La2AgAuIn2Ga4 (space group C2), -0.8% biaxial strain in the (001) plane by hybrid DFT (HSE06) → computed E_gap 0.00 eV
AuPd2Zn (space group P4/mmm) by optB88-vdW → formation energy from the elements -0.33 eV atom⁻¹
Ti2Mo (space group P4/mmm) by DFT-PBEsol → mean density of states in a window of roughly ±0.2 eV centred on EF 1.693 states/eV per atom, unscreened plasma energy averaged over polarisation directions 5.065 eV, Drude ħω_p (ab-plane component) 5.704 eV, Drude plasma energy ħω_p along the c axis 3.448 eV, (ρλ)_avg over directions 6.188 10⁻¹⁶ Ω m², (ρλ)_ab 4.853 10⁻¹⁶ Ω m²
Cd2HgZnS4 (space group R3m) by hybrid DFT (HSE06) (remark: without LO-TO splitting) → top zone-centre optical mode 322 cm-1
Cs2KRbAu2P2 (space group Pm), at 4 GPa by hybrid DFT (HSE06) → cell length a 6.141 Å, unit-cell edge length b 6.054 Å, c 6.437 Å, D_calc 6.146 g cm⁻³, mean nearest-neighbour (NN) spacing 2.879 Å, minimum first-shell coordination distance d_min of P 2.390 Å
K3RbMg4Bi4 (space group I4mm) by DFT-PBEsol → electron effective mass m* 0.06 m0
AuBr3 (space group R-3m) by DFT-PBEsol → mean density of states in a window of roughly ±0.2 eV centred on EF 0.447 states/eV per atom, ⟨vF⟩ 2.436 10⁵ m/s
In4AuSbAs4 (space group Imm2) by DFT-PBEsol → formation energy from the elements -0.06 eV atom⁻¹
antifluorite Na2Se by DFT (r2SCAN) → volume per atom 26.0 Å3/atom; vs experiment: volume = 26.31 Å³/atom (diffraction)
NaHf2N3 (space group P-3m1), +1% (0001) biaxial strain by M06 → computed E_gap 3.82 eV
K2MgGeS4 (space group I-42m) by vdW-DF2 → electron effective mass m* 0.82 m0
NbVB8 (space group C2/m) by DFT (r2SCAN) → minimum first-shell coordination distance d_min of V 2.163 Å, distance from V to its farthest first-shell neighbor 2.322 Å
ScRh2Si2 (space group I4/mmm), on the lattice of ScCu2Si2 by hybrid DFT (HSE06) → computed E_gap 0.00 eV
InGaTeS5 (space group P1) by DFT-PBEsol (remark: doubtful: it relaxed to a cell whose proportions differ from the given one's by over 8%) → incompressibility 15 GPa
MgCdSn2P2As2 (space group P1), uniaxial strain ∥ [100]: +3%, transverse dimensions constant by DFT-PBEsol → lowest zone-center optical phonon frequency (negative if imaginary) 57.92 cm-1
GaAlIn2PAs3 (space group Pmm2) by WC → formation energy from the elements -0.29 eV atom⁻¹